Computed values

With DD-PBE0, we obtain for the Ru_Sc defect in wolframite-type ScTaO₄ (substitution level 1/4) a calculated largest energy gap near the Fermi level of 2.639 eV, a calculated E_LUMO − E_HOMO of 2.639 eV, a net magnetic moment of the simulation cell (spin only) of 1 μB and a largest on-site spin moment of 0.722 μB.

Calculations on the Se_O defect (next to 2 Sb and 1 Sc) in ScSbO₄ (C2/c, no. 15) (substitution level 1/16) with LC-ωPBE yield a calculated largest energy gap near the Fermi level of 9.006 eV and a calculated E_LUMO − E_HOMO of 9.006 eV.

Calculations on SrGe₂O₅ (C2/c, no. 15) with DD-r2SCANH yield a calculated largest energy gap near the Fermi level of 5.797 eV and a calculated E_LUMO − E_HOMO of 5.797 eV.

Calculations on the Pb_In defect (site 2 of 3) in In₂AlP₃ (C2, no. 5) (substitution level 1/16) with HSE yield a calculated largest energy gap near the Fermi level of 1.503 eV and a calculated E_LUMO − E_HOMO of 0.000 eV.

Calculations on the Si_Al defect in CaAl₂Te₄ (Cccm, no. 66) (substitution level 1/12) with HSE yield a calculated largest energy gap near the Fermi level of 1.544 eV and a calculated E_LUMO − E_HOMO of 0.000 eV.

Calculations on the As_Te defect (next to 4 Hg) in Cd₂Hg₂ZnTe₅ (I4̄m2, no. 119) (4% As doping) with HSE yield a calculated largest energy gap near the Fermi level of 0.740 eV and a calculated E_LUMO − E_HOMO of 0.000 eV.

With DD-RSH-CAM, we obtain for the neutral V_Al defect in CsAlCl₄ (Pnma, no. 62) (cell size N_atoms = 24) (remark: doubtful: the cell, or its vacuum, may be too small for this result) a calculated largest energy gap near the Fermi level of 5.463 eV and a calculated E_LUMO − E_HOMO of 5.463 eV.

With r2SCAN+rVV10, we obtain for the neutral V_Cs defect in Cs₂SrMnBr₆ (P3̄m1, no. 164) (cell size N_atoms = 30) a calculated largest energy gap near the Fermi level of 2.544 eV and a calculated E_LUMO − E_HOMO of 0.000 eV.

With HSE, we obtain for CdSnO3 (R32) a calculated largest energy gap near the Fermi level of 2.066 eV and a calculated E_LUMO − E_HOMO of 2.066 eV. In the lab, CdSnO3 (perovskite) shows a band gap of 3.0 eV.

Calculations on the Bi_Pb defect (site 2 of 2) in Pb₂TiSnO₆ (R3, no. 146) (substitution level 1/8) with HSE yield a calculated largest energy gap near the Fermi level of 2.974 eV, a calculated E_LUMO − E_HOMO of 0.065 eV, a net magnetic moment of the simulation cell (spin only) of 1 μB and a largest on-site spin moment of 0.226 μB.

Calculations on the neutral V_Se defect (4-fold site) in K₃BiAs₆Se₁₂ (P3̄, no. 147) (cell size N_atoms = 44) with HISS yield a calculated largest energy gap near the Fermi level of 2.076 eV and a calculated E_LUMO − E_HOMO of 2.076 eV.

Calculations on the neutral Zn_Be defect (site 1 of 2) in Be₂ZnTe₃ (Cc, no. 9) (cell size N_atoms = 36) with GGA-PBEsol yield a calculated largest energy gap near the Fermi level of 1.881 eV and a calculated E_LUMO − E_HOMO of 1.881 eV.

With HSE, we obtain for the neutral V_P defect (site 1 of 5) in B₆P₅As (Cm, no. 8) (cell size N_atoms = 24) (remark: doubtful: the cell, or its vacuum, may be too small for this result) a calculated largest energy gap near the Fermi level of 1.564 eV and a calculated E_LUMO − E_HOMO of 1.564 eV.

Calculations on the neutral V_Se defect in In₂Ga₂S₃Se (R3m, no. 160) (cell size N_atoms = 32) with HSE06+D3(BJ) yield a calculated largest energy gap near the Fermi level of 1.010 eV and a calculated E_LUMO − E_HOMO of 1.010 eV.

With HSE, we obtain for Cs₂BrClF₂ (I4mm, no. 107) a calculated largest energy gap near the Fermi level of 4.396 eV and a calculated E_LUMO − E_HOMO of 4.396 eV.

Calculations on the Fe_Ge defect (3-fold site) in ZrGe₂N₄ (R3m, no. 160) (substitution level 1/8) with SCAN0 yield a calculated largest energy gap near the Fermi level of 1.870 eV, a calculated E_LUMO − E_HOMO of 0.000 eV, a net magnetic moment of the simulation cell (spin only) of 4 μB and a largest on-site spin moment of 3.835 μB.

With DD-RSH-CAM, we obtain for the Sr_Ba defect in BaO (P4₂/mnm, no. 136) (substitution level 1/16) a calculated largest energy gap near the Fermi level of 4.440 eV and a calculated E_LUMO − E_HOMO of 4.440 eV. As measured, undoped BaO (rocksalt, Fm-3m) has a band gap of 4.0 eV.

With r2SCAN+D3(BJ)-ATM, we obtain for a neutral O interstitial in CdZnSnSe4 (I-4) (35-atom cell) a calculated largest energy gap near the Fermi level of 1.366 eV and a calculated E_LUMO − E_HOMO of 1.366 eV.

With r²SCAN, we obtain for the Pb_Au defect in Rb₂AgAuH₆ (I4/mmm, no. 139) (substitution level 1/4) (remark: doubtful) a calculated largest energy gap near the Fermi level of 0.502 eV.

Calculations on Se substituting for Sb (site 3 of 3) in Ga4AlAs2Sb3 (Cm) (1 in 9) with HSE yield a calculated largest energy gap near the Fermi level of 0.838 eV and a calculated E_LUMO − E_HOMO of 0.000 eV.

With GGA-PBEsol, we obtain for the Cu_Ca defect in CaMnF₆ (R3̄, no. 148) (substitution level 1/4) (remark: doubtful) a calculated largest energy gap near the Fermi level of 1.301 eV and a calculated E_LUMO − E_HOMO of 0.000 eV.

With DD-RSH-CAM, we obtain for the Te_Se defect in Tl₂HgSnSe₄ (I4̄2m, no. 121) (6.25% Te doping) (remark: doubtful: the step to a band edge, which was taken from another method's bands, may not hold here) a calculated largest energy gap near the Fermi level of 1.453 eV and a calculated E_LUMO − E_HOMO of 1.453 eV. In the lab, undoped Tl2HgSnSe4 (I-42m) shows a band gap of 1.26 eV.

With HSE, we obtain for Cl substituting for O (site 1 of 3) in B-V2O5 (C2/c) (3.33% Cl) a calculated largest energy gap near the Fermi level of 1.510 eV, a calculated E_LUMO − E_HOMO of 0.956 eV and a largest on-site spin moment of 0.567 μB. In experiments on undoped V2O5 (orthorhombic layered (Pmmn)), the optical gap is 2.3 eV (single crystal, 300 K, transmission EELS).

With HSE, we obtain for RbTlIn₂I₄ (P2/m, no. 10) a calculated largest energy gap near the Fermi level of 2.572 eV and a calculated E_LUMO − E_HOMO of 2.572 eV.